First-principles data

At the LDA level, ordered SnS₀.₂₅Se₁.₅Te₀.₂₅ (#156) (+4.5% uniaxial strain along [11-20]) shows a density of electronic states g(E) within roughly 0.4 eV on either side of the Fermi level of 0.180 states/eV per atom.

At the r²SCAN level, cubic perovskite AgNiF3 (Pm-3m) (remark: doubtful) shows a hole effective mass (harmonic mean over directions) of 8.273 m_e.

According to MACE-MPA-0 (machine-learned potential), Ca5In4Sn (P4/mmm) has a volume of 28.9 Å³/atom.

At the HSE06 level, RaAgSCl (#129) shows an E_form of -1.50 eV per atom.

At the GFN1-xTB (tight binding) level, AlB₃As₄ (#160) (+3% uniaxial strain along [1-100]) shows a density of electronic states g(E) within roughly 0.2 eV on either side of the Fermi level of 0.036 states/eV per atom, an E_strained − E_unstrained of 7.905 meV per atom and a uniaxial stress σ (positive in tension) of 5.637 GPa.

At the LDA level, Y₃GeC (#221) shows a density of electronic states g(E) within roughly 0.2 eV on either side of the Fermi level of 0.433 states/eV per atom.

At the HSE06+D3(BJ) level, CH₃Br (#14) shows a calculated band gap of 5.63 eV.

At the GGA-PBEsol level, B20 CoSi (P213) shows a bulk modulus B_0 of 241 GPa. In the lab, it shows a bulk modulus of 207 GPa.

According to DD-r2SCANH, YVO₄ (yttrium orthovanadate) (#141) has a calculated direct band gap of 5.338 eV. When it is measured, the optical gap is 4.0 eV (absorption edge, approximate).

At the LDA level, CaNiBr₆ (#148) (remark: doubtful: the gap is so narrow that the bands may be inverted) shows a CBM effective mass of 1.98 m_e.

At the GGA-PBEsol level, SrAuAl2Ge (I4mm) shows a density of electronic states g(E) within roughly 0.2 eV on either side of the Fermi level of 0.251 states/eV per atom.

According to HSE06+D3(BJ), C₅₀H₅₆F₄N₄S₂ (#2) (remark: doubtful) has a hole effective mass (harmonic mean over directions) of 3.552 m_e.